formula	space group	system	method	volume [Å³/atom]	measured
Ti2Ru4Ni2Al3Si	No. 107	-	r²SCAN	13.1	-
Ba2ZnSeO6	Fm-3m	-	HSEsol	12.2	-
Sn3Ge4Si3	No. 44	under biaxial strain of +1.5% in the (001) plane	SevenNet-0 (machine-learned potential)	26.4	-
ZrAs2O6F2	No. 164	-	vdW-DF3-opt2	15.0	-
HfGa2-type TiAl2	-	-	MEAM (force field)	16.5	TiAl2 (Cmmm): volume 16.09 Å³/atom (diffraction)
Ta2O5	I4/mmm	-	PBEsol	18.9	Ta2O5 (Pmmm): volume 12.73 Å³/atom (diffraction)
Sr2Ti2P2OF2	No. 139	-	r²SCAN	17.1	-
TiRuSi	No. 62	-1% [010] uniaxial strain	HSE12s	14.1	unstrained TiRuSi (Ima2): volume 14.16 Å³/atom (diffraction)